Calculated properties

cubic perovskite CsF3Mg / r2SCAN+D3(BJ) / volume: 15 Å³/atom
AlB2-type B2Nb / LAK / volume: 9 Å³/atom
hcp Ru (P63/mmc), at 3 GPa / PET-OMAD-S (machine-learned potential) / elastic constant C44: 179.5 GPa / Poisson's ratio (Hill average): 0.255 / longitudinal speed of sound in a polycrystal: 6.878 km/s / transverse speed of sound in a polycrystal: 3.943 km/s / elastic Debye temperature: 551.9 K [experiment: Ru (P63/mmc) at ambient pressure: longitudinal speed of sound 6.78 km/s (single crystal, 295 K), transverse speed of sound 3668 m/s (polycrystal, 293 K); Ru (hcp, P63/mmc) at ambient pressure: Poisson's ratio 0.25 (298 K, annealed); Ru (hexagonal, P63/mmc) at ambient pressure: C44 181 GPa (single crystal, 298 K), Debye temperature 600 K (approximate)]
B2AlP2Sb (I-4m2) / PET-OMAD-S (machine-learned potential) / formation energy: 0.0 eV/atom